| Formula | Space group | Functional | Atomic volume [Å3/atom] | lab value |
|---|---|---|---|---|
| cubic calcium ruthenium trioxide | Pm-3m | PW91 | 12.0 | CaRuO3 (Pnma): volume = 11.29 Å³/atom (diffraction) |